DFT results

Formula  Symmetry  System  Theory  Theoretical band-gap energy [eV]  experiment
Fe5Pt5Pd2  C2/m  -  MS1  0.00  -
Sc2PBi  R3m  (11-20) surface, 5.6 Å film  hybrid DFT (HSE06)  0.00  -
Mg2V2O7 (1 1 0) surface  C2/m  5.0 Å thick  r2SCAN+D3(BJ)  3.18  -
Cs2Se  -  (010) film, about 10 Å thick  hybrid DFT (HSE06)  2.24  -
NiHfAs2  -  (001)-oriented film, around 13 Å in thickness, indices relative to the ordered structure's axes, outermost As exchanged for Bi  hybrid DFT (HSE06)  0.00  -
MgCdZnTe3  Imm2  -  HSEsol+SOC  1.74  -
Pb4SnS3Se2  Imm2  -  hybrid DFT (HSE06)  0.54  -
AlB2-type YB2  -  -  LDA (VWN)  0.00  band gap = 0 eV (metallic, no gap)
TiTaSe4  C2/m  -  r2SCAN-L  0.00  -
SrAu3  R-3m  (11-20) surface, 4.7 Å film  hybrid DFT (HSE06)  0.00  -
Ti5Te  Cmmm  (100) surface, 8.1 Å film  hybrid DFT (HSE06)  0.00  -
Mg2GeO4 (0 0 1) surface  Fddd  8.1 Å thick  vdW-DF2  2.79  Mg2GeO4 (spinel, Fd-3m): optical gap = 5.1 eV (film, spectroscopic ellipsometry)
Y3Cu4Zn2 (1 1 0) surface  C2/m  15.5 Å thick  hybrid DFT (HSE06)  0.00  -
LuNbO4  I41/amd  -  DFT (r2SCAN)  4.49  -
MgCN2 (11-20) surface  R-3m  6.5 Å thick  DFT (r2SCAN)  4.20  -
Ag2AuVS4 (1 0 0) surface  I-42m  11.1 Å thick  HSEsol+SOC  1.10  -
VNi2Zn3  P4/mmm  -  hybrid DFT (HSE06)  0.00  -
BaMg3 (0001) surface  P63/mmc  10.7 Å thick  hybrid DFT (HSE06)  0.00  -
CaLaCuGa  F-43m  (110) surface, 12.8 Å film  rMS-RPBEl  0.00  -
Ti3Ag3Au  Cmcm  -  DFT (PBEsol)  0.00  -
CaScCu2Ga2 (11-20) surface  P-3m1  4.3 Å thick  hybrid DFT (HSE06)  0.00  -
MnP-type WP  -  -  hybrid DFT (HSE06)  0.00  band gap = 0 eV (a metal, no gap)
SnSi5N8  Pm  -  TASK  4.44  -
Rb5CuSb2  R-3m  -  hybrid DFT (HSE06)  1.23  -